1. monoclinic Rb2AsGeH in P21/m: DFT-PBEsol Voigt–Reuss–Hill shear modulus 9.38 GPa, Hill-averaged Young's modulus 24.56 GPa, polycrystalline Poisson's ratio ν (Hill average) 0.309, isotropic aggregate VP 2.977 km s⁻¹, aggregate shear-wave velocity VS 1.565 km s⁻¹
2. trigonal ZnMgO2 in P3m1, +1.5% uniaxial deformation along [11-20]: DFT-PBEsol average volume per atom 11.9 Å³/atom
3. trigonal In4Ag3Ni5 in P3m1, +4.5% uniaxial deformation along [11-20]: v2-sregTM DOS within ~0.4 eV of EF 0.612 states/eV per atom
4. Ba3Ta2CrO9 in C2/m: DFT-r2SCAN maximum local spin moment 3.640 μ_B
5. Ba5In in P4/mmm: v2-sregTM DOS within ~0.2 eV of EF 1.558 states/eV per atom
6. Ti2Co3Al in P4/mmm, -2.25% biaxial strain in the (001) plane: DFT (LDA) (remark: doubtful) strain energy per atom 2.833 meV/atom, mean in-plane normal stress in the tension-positive convention -1.300 GPa
7. Y2CoCu in P4/mmm: DFT-HSE06 (remark: not the ground state; doubtful) lowest Γ-point phonon frequency excluding acoustic modes (imaginary reported as negative) 96.18 cm-1
8. FeGaO4 in P21/c, on the lattice of RuGaO4: DFT-PBEsol DOS within ~0.4 eV of EF 0.368 states/eV per atom, spin polarization near EF -28.67 %, maximum local spin moment 2.139 μ_B
9. triclinic C18H10F6 in P-1, 2 GPa: DD-PBE0 computed band gap 2.41 eV
10. MnSnPb in Ima2: DFT-PBEsol ρ 10.32 g cm⁻³, average distance from each atom to its closest neighbor 2.796 Å, cell length a 5.455 Å, b-axis length 6.708 Å, lattice parameter c 6.696 Å, ⟨d⟩ from the Mn site to its 10 NNs 2.824 Å
11. trigonal Al3In3P2As4 in P3m1: r2SCANh computed band gap 1.51 eV
12. monoclinic C5H5Cl3Ti in P21/m, 1 GPa: r2SCAN+D3(BJ) harmonic mean of the directional hole effective masses 3.327 m_e
13. rhombohedral CdSnTe2 in R3m: DFT-r2SCAN computed minimum direct band gap 1.324 eV
14. triclinic C28H26Si2 in P-1: r2SCAN+D3(BJ) computed minimum direct band gap 1.036 eV
15. rhombohedral RuLaBa2O6 in R-3, +1% uniaxial deformation along [0001]: DFT-PBEsol average volume per atom 15.5 Å³/atom; vs measured: unstrained RuLaBa2O6 (P-1): volume = 15.59 Å³/atom (diffraction)
16. triclinic GaInB2As4 in P1, +1.5% isotropic strain within the (001) plane: DFT-r2SCAN cell length a 7.769 Å, b-axis length 7.769 Å, lattice parameter c 8.208 Å, ρ 5.388 g cm⁻³, average distance from each atom to its closest neighbor 2.256 Å, minimum first-shell distance around In 2.542 Å
17. tetragonal Mg2Pb2SSe3 in P4mm, (110)-plane biaxial strain: +3%, cell clamped out of plane: DFT-HSE06 computed band gap 1.42 eV
18. orthorhombic CS2 in Pbcn: r2SCAN+rVV10 (remark: doubtful) CBM effective mass 1.32 m_e
19. rhombohedral Sb3AsSe3 in R-3m: PET-OMat-S (machine-learned potential) (remark: doubtful: it includes the strain energy of another functional's geometry) E_f -0.17 eV per atom
20. SrPdIrAl5 in Imm2: DFT-r2SCAN E_f -0.70 eV per atom
21. orthorhombic Au2Cs4PSb in Amm2: optB88-vdW computed minimum direct band gap 1.106 eV
22. LaAu2AgGa2 in P-3m1: TM average volume per atom 20.0 Å³/atom
23. triclinic AlGaCaSe2TeS in P1: DFT-r2SCAN CBM effective mass 0.48 m_e
24. orthorhombic PtRh3V2 in Cmmm, [010]–[001] shear strain: +4.5%: DFT-r2SCAN DOS within ~0.2 eV of EF 0.929 states/eV per atom, strain energy per atom 11.52 meV/atom, shear stress σs 5.988 GPa